monoclinic Ru2Ni2Cu (C2/m, monoclinic), (001)-oriented surface, film thickness 10.8 Å
functional: DFT (PBE)
DOS within ~0.2 eV of EF: 1.484 states/eV per atom

LaIr2Si2 (I4/mmm)
functional: PET-OMat-S (machine-learned potential)
volume per atom: 17.7 Å3/atom
lab value: volume = 17.18 Å³/atom (diffraction)

CdI2-type FeBr2
functional: DFT (PBE)
DOS within ~0.2 eV of EF: 0.878 states/eV per atom
average vF: 1.373 10⁵ m/s
spin polarization P close to the Fermi level: -100 %
largest local magnetic moment (spin contribution): 3.494 Bohr magnetons
lab value: ordered moment = 4.4 μB (CdI2-type, for Fe)

CuPt-ordered InAlP2 (R3m), Zn substituting for In, 1 in 7
functional: DFT (r2SCAN)
remark: doubtful: it includes the strain energy of another functional's geometry
ΔE_sub: 0.72 eV

MnP-type WP (Pnma, orthorhombic), (100)-oriented surface, film thickness 5.7 Å
functional: DFT (PBEsol)
DOS within ~0.2 eV of EF: 0.548 states/eV per atom

D03 Fe3Al, Sn_Al, 1-in-8 replacement
functional: DFT (PBEsol)
ΔE_sub: 1.02 eV

cubic Pt7Cu (Fm-3m, cubic)
functional: DFT (PBE)
length of lattice vector a: 7.863 Å
lab value: a = 7.789 Å (kitagohaite, Ca7Ge type, powder XRD)

Nb4Se5S3, sheet
functional: GFN1-xTB (tight binding)
DOS within ~0.4 eV of EF: 1.015 states/eV per atom

rhombohedral ScAlO3 (R32, rhombohedral), Ge_Al, 1-in-8 replacement
functional: DFT (LDA)
remark: doubtful: it includes the strain energy of another functional's geometry
ΔE_sub: 5.50 eV

CuPt-ordered Ga0.5Al0.5As, (11-20)-oriented surface, film thickness 18.0 Å
functional: HSE06@PBE
IP: 5.48 eV

ScInN2 (P4/mmm)
functional: r2SCAN+rVV10
volume per atom: 12.0 Å3/atom

orthorhombic MgMn2O4 (Fddd, orthorhombic), Co_Mn, 1-in-8 replacement
functional: DFT (PBEsol)
ΔE_sub: 2.01 eV

rhombohedral HfZrCN (R3m, rhombohedral), (11-20)-oriented surface, film thickness 8.1 Å
functional: DFT (PBEsol)
mean nearest-neighbour (NN) spacing: 2.184 Å
geometric slab thickness excluding atomic radii: 6.457 Å
shortest interatomic distance d_min: 2.118 Å

double perovskite Ba2ZnMoO6, (110)-oriented surface, film thickness 5.8 Å
functional: DFT (r2SCAN)
theoretical band-gap energy: 2.41 eV

CoFe (Cmmm), (100) surface, 8.3 Å film
functional: WC
work function φ: 3.56 eV

cubic CdSe (Fm-3m, cubic), (001)-oriented surface, film thickness 8.6 Å
functional: DFT (PBE)
work function φ: 5.12 eV

tetragonal YRu2Si2 (I4/mmm, tetragonal), Zr_Y, 1-in-5 replacement
functional: WC
DOS within ~0.4 eV of EF: 0.489 states/eV per atom

CsCl-type AuMg
functional: DFT (PBEsol)
length of lattice vector a: 3.257 Å
lab value: a = 3.259 Å (CsCl type)

tetragonal ordered Sn0.5Ge0.5O2 (P-42_1m, tetragonal), (100)-oriented surface, film thickness 6.9 Å
functional: PET-OMAD-S (machine-learned potential)
E_surf: 1.10 J m⁻²

PtPdSi (I-4m2), (100) surface, 10.2 Å film
functional: DFT (PBE)
mean nearest-neighbour (NN) spacing: 2.442 Å
geometric slab thickness excluding atomic radii: 8.143 Å
shortest interatomic distance d_min: 2.414 Å

α-CsReO4 (I41/amd), (001) surface, 11.0 Å film
functional: HSE06@PBE
theoretical lowest direct bandgap: 5.912 eV

tetragonal Ti2WAl9 (P4/mmm, tetragonal), neutral V_Al (site 4 of 4), 24-atom host supercell
functional: DFT (r2SCAN)
DOS within ~0.4 eV of EF: 0.551 states/eV per atom

SnSi4C5 (P3m1), neutral F interstitial, 30-atom cell
functional: DFT (r2SCAN)
remark: doubtful
total magnetization of the cell: 0.095 Bohr magnetons
largest local magnetic moment (spin contribution): 0.017 Bohr magnetons

trigonal MgHgZn2S4 (P3m1, trigonal), As_S (next to 3 Hg and 1 Zn), 1-in-16 replacement
functional: hybrid DFT (HSE06)
remark: doubtful
theoretical maximum gap around the Fermi energy: 1.205 eV
total magnetization of the cell: 0.000 Bohr magnetons
largest local magnetic moment (spin contribution): 0.000 Bohr magnetons